Benchmark for Cd5(BO3)3F (Cm)

### Volume
| source | value | notes |
|---|---|---|
| DFT-r2SCAN | 12.01 Å³/atom | calculated |
| r2SCANh | 11.93 Å³/atom | calculated |
| experiment | 12.13 Å³/atom | 293 K, diffraction |